Simulation summary

LiAs (P212121) by r²SCAN => computed least direct gap 1.18 eV
cubic double perovskite barium zinc tungstate by HSE06 => computed least direct gap 4.56 eV, computed band gap with spin-orbit coupling 4.46 eV
ordered CsBr0.5Cl2.5 (P2_1/c, no. 14) by HSE06 => computed least direct gap 4.17 eV, density 2.65 g/cm³
thallium indium diselenide (P6_3/mmc, no. 194) by r²SCAN+rVV10 => computed least direct gap 1.06 eV [experiment: TlInSe2 (TlSe type, I4/mcm): smallest direct gap 1.36 eV (single crystal, forbidden direct transition, extrapolated to zero pressure, optical absorption)]
Ba2CaUO6 (P21/c) by HSE06 => computed least direct gap 4.15 eV
cesium astatide (Fm-3m, no. 225) by HSE06 => computed least direct gap 4.12 eV
IrBaLiH6 (F-43m, no. 216) by HSE06 => computed least direct gap 4.01 eV
ordered Rb0.5Na0.5BF4 (P-3, no. 147) by HSE06 => computed least direct gap 10.25 eV
BaH2SI2 (Pnma, no. 62) by HSE06 => computed least direct gap 4.28 eV, computed band gap with spin-orbit coupling 4.00 eV
TiGeTe4 (Cmc2_1, no. 36) by HSE06 => computed least direct gap 0.87 eV
potassium hydrosulfide (R3m, no. 160) by HSE06 => computed least direct gap 4.49 eV
SrAlSiH (P3m1) by HSE06 => computed least direct gap 1.73 eV, density 3.14 g/cm³, energy above competing phases -55 meV/atom
WPb2O5 (C2/m, no. 12) by r²SCAN => computed least direct gap 3.59 eV [experiment: WPb2O5 (C2/c): band gap 3.4 eV (powder, UV/Vis reflectance edge)]
CdZnSeS (Pmm2) by HSE06 => computed least direct gap 1.98 eV, density 4.95 g/cm³, energy above competing phases 44 meV/atom [experiment: Cd0.5Zn0.5S0.5Se0.5 (wurtzite, P63mc): band gap 2.43 eV (film, 300 K, optical transmission)]
Zn4LiAsSe3 (P6_3mc, no. 186) by HSE06+D3 => computed least direct gap 2.04 eV, density 5.25 g/cm³, energy above competing phases 63 meV/atom
In2Ba3O6 (I4/mmm, no. 139) by HSE06 => computed least direct gap 2.84 eV